First-principles data

[r²SCAN] tetragonal Pb2 Se1 Te2 Zn1 [I4mm, no. 107], with the lattice vectors of Pb₂CdSeTe₂ (remark: doubtful): density of states N(E) averaged over approximately EF ± 0.2 eV = 0.071 states/eV per atom
[GGA-PBE] T′-phase praseodymium cuprate, 7.5 GPa: density of states N(E) averaged over approximately EF ± 0.2 eV = 1.647 states/eV per atom, near-EF spin polarization = 95.53 %, largest local magnetic moment (spin contribution) = 1.690 Bohr magnetons; vs observed: Pr2CuO4 (I4/mmm) at ambient pressure: ordered moment 0.4 μB (for Cu, neutron diffraction)
[GGA-PBEsol] GaP [I-4m2]: density of states N(E) averaged over approximately EF ± 0.2 eV = 0.337 states/eV per atom, mean Fermi velocity ⟨vF⟩ = 11.84 10⁵ m/s
[WC] Co4N [Pm-3m]: density of states N(E) averaged over approximately EF ± 0.2 eV = 1.360 states/eV per atom, near-EF spin polarization = -81.40 %, largest local magnetic moment (spin contribution) = 1.793 Bohr magnetons; vs observed: Co4N (Pm-3m): ordered moment 1.75 μB (film, for Co, 17 K, polarised neutron reflectivity at 0.5 T)
[GGA-PBEsol] rhombohedral ordered Hf₀.₈Zr₀.₂N [R-3m, no. 166], 10 GPa: density of states N(E) averaged over approximately EF ± 0.2 eV = 0.315 states/eV per atom
[GGA-PBEsol] trigonal ditantalum nitride [P-3m1, no. 164], -2.4% uniaxial strain parallel to [0001]: density of states N(E) averaged over approximately EF ± 0.2 eV = 0.357 states/eV per atom, mean Fermi velocity ⟨vF⟩ = 6.793 10⁵ m/s, E_strain = 6.961 meV per atom, σ (uniaxial, tension positive) = -7.396 GPa
[GGA-PBE] hexagonal ordered Hf₀.₂₅Ti₀.₇₅ [P-6m2, no. 187]: density of states N(E) averaged over approximately EF ± 0.2 eV = 1.021 states/eV per atom, mean Fermi velocity ⟨vF⟩ = 2.532 10⁵ m/s
[LDA] cubic Ag1 Au1 Mg2 [Fm-3m, no. 225], (111)-plane biaxial strain: -3%: density of states N(E) averaged over approximately EF ± 0.2 eV = 0.256 states/eV per atom, mean Fermi velocity ⟨vF⟩ = 12.86 10⁵ m/s, avg. in-plane stress (+ = tension) = -6.651 GPa
[r²SCAN] orthorhombic As1 Co1 Pd1 Sb1 [Pmm2, no. 25], (001)-plane biaxial strain: +2.4% (remark: doubtful: the k-mesh, or the interpolation on it, may be too coarse): density of states N(E) averaged over approximately EF ± 0.2 eV = 0.569 states/eV per atom
[r²SCAN] tetragonal Nb1 O4 Zr1 [P-4m2, no. 115], (001)-plane biaxial strain: -1.2%: density of states N(E) averaged over approximately EF ± 0.2 eV = 0.645 states/eV per atom
[GGA-PBEsol] hexagonal Ga1 Hf1 [P-6m2, no. 187], with the lattice vectors of HfZr: density of states N(E) averaged over approximately EF ± 0.2 eV = 1.117 states/eV per atom, mean Fermi velocity ⟨vF⟩ = 3.745 10⁵ m/s
[GGA-PBE] cubic iron monoaluminide [Pm-3m, no. 221], +1% uniaxial strain parallel to [001]: density of states N(E) averaged over approximately EF ± 0.2 eV = 1.106 states/eV per atom, mean Fermi velocity ⟨vF⟩ = 3.032 10⁵ m/s, near-EF spin polarization = -78.20 %, largest local magnetic moment (spin contribution) = 0.820 Bohr magnetons, E_strain = 0.634 meV per atom, σ (uniaxial, tension positive) = 1.491 GPa; vs observed: unstrained FeAl (Pm-3m): ordered moment 0 μB (for Fe)